Simulation summary

[SCAN+rVV10] AgBr₄ClPb₂ [C2/m], In atom occupying a Pb lattice site (In_Pb), site fraction 1/6: theoretical widest DOS gap near the Fermi level EF = 1.118 eV, theoretical E_gap (HOMO-LUMO) = 0.445 eV
[HISS] scheelite-type LuO₄V: theoretical widest DOS gap near the Fermi level EF = 4.875 eV, theoretical E_gap (HOMO-LUMO) = 4.875 eV; vs lab value: LuO4V (I41/amd): band gap 3.76 eV (optical absorption)
[r2SCAN meta-GGA] Cd₄HgMgS₆ [Cm], neutral Hg on the Cd site (Hg_Cd) (site 1 of 4), supercell of 36 atoms: theoretical widest DOS gap near the Fermi level EF = 1.450 eV, theoretical E_gap (HOMO-LUMO) = 1.450 eV
[HSE06 hybrid DFT] AlS₅Te₃Zn₇ [P1], middle pair: theoretical widest DOS gap near the Fermi level EF = 1.329 eV, theoretical E_gap (HOMO-LUMO) = 0.000 eV
[HSE06 hybrid DFT] Al8PAs5Sb2 [Cm]: theoretical widest DOS gap near the Fermi level EF = 1.082 eV, theoretical E_gap (HOMO-LUMO) = 1.082 eV
[HSE06 hybrid DFT] B₂CaH₈ [P4₂/m], neutral interstitial Li (Liᵢ), supercell of 44 atoms: theoretical widest DOS gap near the Fermi level EF = 5.918 eV, theoretical E_gap (HOMO-LUMO) = 0.000 eV
[DFT (PBEsol)] AlGa₃Mg₂O₈ [R3m], neutral vacant O site (Va_O) (next to 2 Ga and 2 Mg), supercell of 28 atoms: theoretical widest DOS gap near the Fermi level EF = 1.750 eV, theoretical E_gap (HOMO-LUMO) = 1.750 eV
[HSE06 hybrid DFT] rock-salt MgSe [Fm3̄m], Ca atom occupying a Mg lattice site (Ca_Mg), site fraction 1/27: theoretical widest DOS gap near the Fermi level EF = 2.748 eV, theoretical E_gap (HOMO-LUMO) = 2.748 eV; vs lab value: undoped MgSe (zinc blende, F-43m): band gap 4.05 eV (300 K)
[HSE06 hybrid DFT] MgPb₃S₃Se [R3m]: theoretical widest DOS gap near the Fermi level EF = 0.739 eV, theoretical E_gap (HOMO-LUMO) = 0.739 eV
[HSE12] ordered Sn₀.₅Ge₀.₅Se [Cm], neutral vacant Sn site (Va_Sn) (site 2 of 4), supercell of 48 atoms (remark: doubtful: the cells may differ in a second way, such as a distortion that only some of them made, so their differences needn't come from the stated change): theoretical widest DOS gap near the Fermi level EF = 0.288 eV
[HSE06+D3(BJ)] ordered Sn₀.₈Ge₀.₂Se₂ [P3̄m1]: theoretical widest DOS gap near the Fermi level EF = 0.659 eV, theoretical E_gap (HOMO-LUMO) = 0.659 eV
[DD-RSH-CAM] SrCu2O4 [I41/a], Se substituting for O, 1 in 16: theoretical widest DOS gap near the Fermi level EF = 1.925 eV, theoretical E_gap (HOMO-LUMO) = 1.925 eV
[HSE12s] F₆NaRb₂Tl [Fm3̄m], Pb atom occupying a Tl lattice site (Pb_Tl), site fraction 1/4 (remark: doubtful): theoretical widest DOS gap near the Fermi level EF = 3.356 eV
[B1WC] Br₆Ge₂Pb [R3̄m], neutral Ge self-interstitial (Geᵢ), supercell of 36 atoms: theoretical widest DOS gap near the Fermi level EF = 1.284 eV, theoretical E_gap (HOMO-LUMO) = 1.281 eV
[HSE06 hybrid DFT] In₂Na₂S₆Si [Cc], I atom occupying a S lattice site (I_S) (site 1 of 6), site fraction 1/24: theoretical widest DOS gap near the Fermi level EF = 2.164 eV, theoretical E_gap (HOMO-LUMO) = 0.765 eV, net spin magnetic moment per cell = 1 μB, largest on-site spin moment = 0.255 μB; vs lab value: undoped In2Na2S6Si (monoclinic, Cc): band gap 3.27 eV
[DFT (PBEsol)] Cd₂Te₇Zn₅ [P1], Sb atom occupying a Te lattice site (Sb_Te) (site 7 of 7), site fraction 1/14: theoretical widest DOS gap near the Fermi level EF = 0.891 eV, theoretical E_gap (HOMO-LUMO) = 0.000 eV
[DFT (PBEsol)] Ba₄O₁₀Sn₃ [I4/mmm]: theoretical widest DOS gap near the Fermi level EF = 1.542 eV, theoretical E_gap (HOMO-LUMO) = 1.542 eV
[HSE06 hybrid DFT] KNaZnO2 [C2/c], Se substituting for O, 5% Se: theoretical widest DOS gap near the Fermi level EF = 3.196 eV, theoretical E_gap (HOMO-LUMO) = 3.196 eV
[HSE06 hybrid DFT] ordered CdS₀.₂₅Se₀.₇₅ [Pmn2₁]: theoretical widest DOS gap near the Fermi level EF = 1.687 eV, theoretical E_gap (HOMO-LUMO) = 1.687 eV
[MS1] ilmenite-type LiNbO3 [R-3], Si substituting for O, 1 in 24: theoretical widest DOS gap near the Fermi level EF = 2.320 eV, theoretical E_gap (HOMO-LUMO) = 1.141 eV; vs lab value: undoped LiNbO3 (R3c): band gap 4.0 eV (approximate value)
[HSE06 hybrid DFT] Cs₂Cu₂SSe [Amm2]: theoretical widest DOS gap near the Fermi level EF = 2.763 eV, theoretical E_gap (HOMO-LUMO) = 2.763 eV
[HSE06 hybrid DFT] Al₃InMg₂O₈ [C2/m], neutral vacant Al site (Va_Al) (6-fold site), supercell of 28 atoms: theoretical widest DOS gap near the Fermi level EF = 3.486 eV, theoretical E_gap (HOMO-LUMO) = 0.676 eV, net spin magnetic moment per cell = 3 μB, largest on-site spin moment = 0.656 μB
[rev-vdW-DF2] ordered MoS₁.₅Te₀.₅, Re atom occupying a Mo lattice site (Re_Mo) (next to 4 S and 2 Te) in a sheet, site fraction 1/12: theoretical widest DOS gap near the Fermi level EF = 1.083 eV, theoretical E_gap (HOMO-LUMO) = 0.000 eV
[HSE12s] Cd₃Pb₄Se₈Sn [Pm], neutral vacant Cd site (Va_Cd) (site 1 of 3), supercell of 32 atoms: theoretical widest DOS gap near the Fermi level EF = 0.507 eV, theoretical E_gap (HOMO-LUMO) = 0.507 eV
[HSE06 hybrid DFT] Pb₃S₂Se₂Sn [Cmmm], neutral vacant Pb site (Va_Pb) (next to 2 S and 4 Se), supercell of 32 atoms: theoretical widest DOS gap near the Fermi level EF = 0.721 eV, theoretical E_gap (HOMO-LUMO) = 0.721 eV
[r2SCANh] AsGa₃PSb [Pmn2₁]: theoretical widest DOS gap near the Fermi level EF = 0.981 eV, theoretical E_gap (HOMO-LUMO) = 0.981 eV
[SCAN] Cs6Li9SBr14 [Cm]: theoretical widest DOS gap near the Fermi level EF = 2.941 eV, theoretical E_gap (HOMO-LUMO) = 1.471 eV
[DFT-LDA] PbS₂Sn [R3m], N atom occupying a S lattice site (N_S) (6-fold site), site fraction 1/14: theoretical widest DOS gap near the Fermi level EF = 0.342 eV, theoretical E_gap (HOMO-LUMO) = 0.000 eV; vs lab value: undoped PbS2Sn (Pnma): optical gap 1.05 eV
[HSE06 hybrid DFT] gamma-Mg₂O₄Si, Br atom occupying an O lattice site (Br_O), site fraction 1/32: theoretical widest DOS gap near the Fermi level EF = 3.030 eV, theoretical E_gap (HOMO-LUMO) = 2.367 eV, net spin magnetic moment per cell = 1 μB, largest on-site spin moment = 0.121 μB; vs lab value: undoped Mg2O4Si (forsterite, Pnma): band gap 8.8 eV
[DFT (PBEsol)] CaO₆TeZn₂ [R3], Cu atom occupying a Zn lattice site (Cu_Zn) (site 1 of 2), site fraction 1/8: theoretical widest DOS gap near the Fermi level EF = 0.568 eV, theoretical E_gap (HOMO-LUMO) = 0.568 eV
[GW (G0W0 from r2SCAN)] CaN₆ [Fddd]: theoretical widest DOS gap near the Fermi level EF = 6.576 eV, theoretical E_gap (HOMO-LUMO) = 6.576 eV
[HSE06 hybrid DFT] Ag₃PS₄ [Pmn2₁], C atom occupying a S lattice site (C_S) (site 2 of 3), site fraction 1/16: theoretical widest DOS gap near the Fermi level EF = 1.183 eV, theoretical E_gap (HOMO-LUMO) = 0.830 eV; vs lab value: undoped Ag3PS4 (Pmn21): band gap 2.43 eV (powder, diffuse reflectance)